DFT results

## trimagnesium diphosphide (space group Pn-3m, No. 224), (111) slab, 13.9 Å film
PBE results
calculated bandgap energy: 1.3 eV
expt.: bulk Mg3P2 (Ia-3): band gap 1.6 eV (approximate value)

## ordered Ba0.5Sr1.5ScNbO6 (space group P4mm, No. 99)
revPBE results
calculated bandgap energy: 0.7 eV

## hexagonal tungsten silicide (space group P6222, No. 180), (0001) slab, 8.9 Å film
LDA results
calculated bandgap energy: 0.0 eV
expt.: WSi2 (hexagonal, P6222): band gap 0.4 eV (film, from temperature dependence of resistivity, resistivity versus temperature)

## iridium(IV) oxide (space group Pa-3, No. 205), (001) slab, 7.3 Å film
r2SCAN results
calculated bandgap energy: 0.0 eV
expt.: bulk IrO2 (rutile, P42/mnm): band gap 0 eV (metallic, no gap)

## ordered Mg2Si0.5Ge0.5 (space group R-3m, No. 166), (11-20) slab, 4.5 Å film
PBEsol results
calculated bandgap energy: 0.4 eV

## KAgO (space group I4/mmm, No. 139)
PBEsol results
calculated bandgap energy: 1.6 eV

## zinc-blende GaP (space group F-43m)
HSE06@PBE results
calculated bandgap energy: 2.2 eV
expt.: band gap 2.26 eV (zinc blende, indirect)

## ordered GeS0.5Se0.5 (space group P21/m, No. 11)
GLLB-SC results
calculated bandgap energy: 1.7 eV
expt.: GeS0.5Se0.5 (alloy, Pnma): band gap 1.28 eV (optical absorption)

## Ni3Cu2 (space group I4/mmm, No. 139), (110) slab, 7.0 Å film
PBEsol results
calculated bandgap energy: 0.0 eV

## berndtite (stannic sulfide) (space group P-3m1, No. 164), sheet, 4 layers
HSE06@PBE results
calculated bandgap energy: 2.2 eV
expt.: SnS2 (P-3m1): band gap 2.27 eV (monolayer)

## VPtSi (space group F-43m), (110) surface, 8.2 Å film
PBEsol results
calculated bandgap energy: 0.0 eV

## CuTlSe2 (space group I-42d), (110) surface, 6.2 Å film
HSE06 results
calculated bandgap energy: 0.8 eV